Simulation summary

Crystal & Symmetry & System & Theory & Remark & Result & measured \\
\hline
fcc cesium & - & - & rev-vdW-DF2 & - & cell volume per atom 107.5 A^3/atom & Cs (Im-3m): volume 110.45 Å³/atom (5 K, diffraction) \\
rutile chromium dioxide & P4$_2$/mnm, No. 136 & - & HSE06+D3 & - & unit cell dimension a 4.348 Å; length of lattice vector c 2.909 Å & a = 4.421 Å (rutile) \\
ruthenium sesquisilicide (Ru$_2$Si$_3$) & Pbcn, No. 60 & - & HSE & - & computed smallest direct band-gap energy E$_g$,dir 1.14 eV & band gap 1.1 eV (300 K) \\
tetragonal silver thiogallate & - & - & GGA-PBE & - & formation energy -0.52 eV per atom & formation enthalpy -302.8 kJ/mol (298 K, EMF) \\
rock-salt nickel(II) oxide & - & - & HSE06+D3 & D3 may have made this false & computed smallest direct band-gap energy E$_g$,dir 5.02 eV & NiO (R-3m): band gap 4.0 eV (powder, O K-edge x-ray emission and absorption) \\
greenockite (cadmium sulphide) & - & after r2SCAN+rVV10 structural relaxation & r2SCAN+rVV10 with independent particles and r2SCAN+rVV10's gap & - & ε$_∞$ 5.67 & electronic permittivity 5.3 \\
aluminum nitride (AlN) & - & r²SCAN-relaxed geometry & B3LYP & - & computed band-gap energy 6.22 eV & band gap 6.02 eV (298 K, direct) \\
Ca1 P2 Zn2 & P$\bar{3}$m1, No. 164 & r²SCAN-relaxed geometry & LC-ωPBE & - & computed band-gap energy 5.72 eV & - \\